Computed values

Mo2IrB2 (molybdenum iridium boride) (Immm)
functional: r2SCAN
energy of formation: -0.42 eV per atom

K5Sb2As2 (C2/m)
functional: r²SCAN+rVV10
energy of formation: -0.56 eV per atom

Tl2CaCl4 (Pbca)
functional: r²SCAN+rVV10
energy of formation: -1.87 eV per atom

LaPd3Ge2 (P63/mmc)
functional: r2SCAN
energy of formation: -0.78 eV per atom

AlNSCl3 (P21/c)
functional: r²SCAN+rVV10
energy of formation: -1.06 eV per atom

CuCd(AsO4)(OH) (Pnma)
functional: r2SCAN
energy of formation: -1.23 eV per atom

FePTe (P21/c)
functional: r2SCAN
energy of formation: -0.23 eV per atom

alpha-K2Hg3Sn2S8
functional: r²SCAN+rVV10
energy of formation: -0.66 eV per atom

Zr3Ir6Si5 (zirconium iridium silicide) (Pmmn)
functional: r2SCAN
energy of formation: -1.01 eV per atom

La2Ru2GeSi (P4mm)
functional: r2SCAN
energy of formation: -0.79 eV per atom

NaCeVF6 (sodium cerium vanadium fluoride) (P-31c)
functional: r²SCAN+U
energy of formation: -3.55 eV per atom

K3PmTb2Te6 (potassium promethium terbium telluride) (C2/m)
functional: r²SCAN+rVV10
energy of formation: -1.67 eV per atom

intermetallic BaPt2ZnSn (I-4m2)
functional: r2SCAN
energy of formation: -0.74 eV per atom

MnIrGe (manganese iridium germanide) (P-62m)
functional: r2SCAN
energy of formation: -0.39 eV per atom

NaGa2Br3 (sodium gallium bromide) (I4/mmm)
functional: r²SCAN+rVV10
energy of formation: -0.90 eV per atom

Pu(SO4)(TeO3) (P21/c)
functional: r²SCAN+rVV10
energy of formation: -2.05 eV per atom

intermetallic Zr2V3Ru (R-3m)
functional: r2SCAN
energy of formation: -0.28 eV per atom

Hf6IrTe2 (hafnium iridium telluride) (P-62m)
functional: r2SCAN
energy of formation: -0.62 eV per atom

intermetallic Ca5Pd2 (C2/c)
functional: r2SCAN
energy of formation: -0.48 eV per atom

intermetallic Ru4Al13 (C2/m)
functional: r2SCAN
energy of formation: -0.57 eV per atom

Cr3Mn3P2 (chromium manganese phosphide) (C2)
functional: r2SCAN
energy of formation: -0.34 eV per atom

Ni5SbSe2 (I4/mmm)
functional: r²SCAN+rVV10
energy of formation: -0.26 eV per atom

intermetallic TiTa2Fe8Al (P3m1)
functional: r2SCAN
energy of formation: -0.14 eV per atom

intermetallic VNi6Zn3 (P21/m)
functional: r2SCAN
energy of formation: -0.20 eV per atom

TlAgMn2Br8 (thallium silver manganese bromide) (P-3)
functional: r²SCAN+U+rVV10
energy of formation: -0.77 eV per atom

Hf4InSn (Cmmm)
functional: r2SCAN
energy of formation: -0.23 eV per atom

D022 ZrAl3 (I4/mmm)
functional: r2SCAN
energy of formation: -0.49 eV per atom
observed: ZrAl3 (D023 tetragonal (tI16), I4/mmm): formation enthalpy -206.4 kJ/mol (298 K, solution calorimetry in liquid Al)

rubidium tin trichloride (RbSnCl3) (Pnma)
functional: r²SCAN+rVV10
energy of formation: -1.69 eV per atom

indium niobate (InNbO4) (Cmmm)
functional: r2SCAN
energy of formation: -2.46 eV per atom

KGd2CuMo4O16 (C2/c)
functional: r2SCAN
energy of formation: -2.47 eV per atom

Sr2Ni(SeO3)2Cl2 (P21/c)
functional: r²SCAN+U
energy of formation: -1.92 eV per atom

CsAlP2Se2S5 (C2)
functional: r²SCAN+rVV10
energy of formation: -0.72 eV per atom